ordered Cd2PdGa0.5Al0.5 (P-6m2, #187), biaxially strained by +2.4% in the (0001) plane by SevenNet-l3i5 (machine-learned potential) => volume per atom 19.4 Å³/atom
Hf2 K1 La1 O6 (Amm2, #38) by MACE-MPA-0 (machine-learned potential) => lowest q = 0 optical phonon frequency ν_opt (minus sign if imaginary) -30.77 1/cm
CaAg6Ge2 (P4/mmm), -1% biaxial strain in the (001) plane by PBEsol => volume per atom 18.3 Å³/atom
1T-PtSe2 (P-3m1) by vdW-DF2 => N(E) within ~0.2 eV of EF 0.084 states/eV per atom
ErPtO2 (R-3m), on the lattice of ErNiO2 by PBEsol => average nearest-neighbor distance 1.990 Å, mean bond length between the Pt site and its 2 nearest neighbours 1.925 Å
Hg1 Na2 Se4 Sn1 (I-42m, #121) by PBEsol => elastic stiffness c33 73.28 GPa, elastic stiffness c44 8.45 GPa, Voigt-Reuss-Hill Poisson ratio ν_VRH 0.334
Be1 Cu2 Ge1 S4 (Ama2, #40) by SevenNet-0 (machine-learned potential) => polycrystalline transverse sound velocity 2.613 km s⁻¹, Debye temperature (elastic) 335.1 K
Co6 Ir1 Pt1 (P4/mmm, #123) by r²SCAN => crystallographic density Dx 12.68 g/cc, average nearest-neighbor distance 2.564 Å, lattice parameter a 3.650 Å, unit-cell parameter c 7.285 Å, mean bond length between the Co site and its 12 nearest neighbours 2.579 Å
C6H2F4O2 (P2_1/c, #14), biaxially strained by +3% in the (010) plane by PET-MAD-S 1.6+D3(BJ) (machine-learned potential) (remark: without LO-TO splitting) => highest Γ-point phonon frequency 3459 1/cm
ordered Hf0.25Zr0.25Ti0.5Se2, sheet, uniaxial strain of +1% in the sheet plane, transverse to the shortest primitive vector by MS2 => VBM depth below vacuum 5.54 eV
Al2 B6 Zn1 (P6/mmm, #191) by HSE06 => ΔEf 0.04 eV atom⁻¹
WO3 (Pm-3m) by PBEsol => volume per atom 13.8 Å³/atom; vs experimental value: WO3 (P21/c): volume 13.22 Å³/atom (diffraction)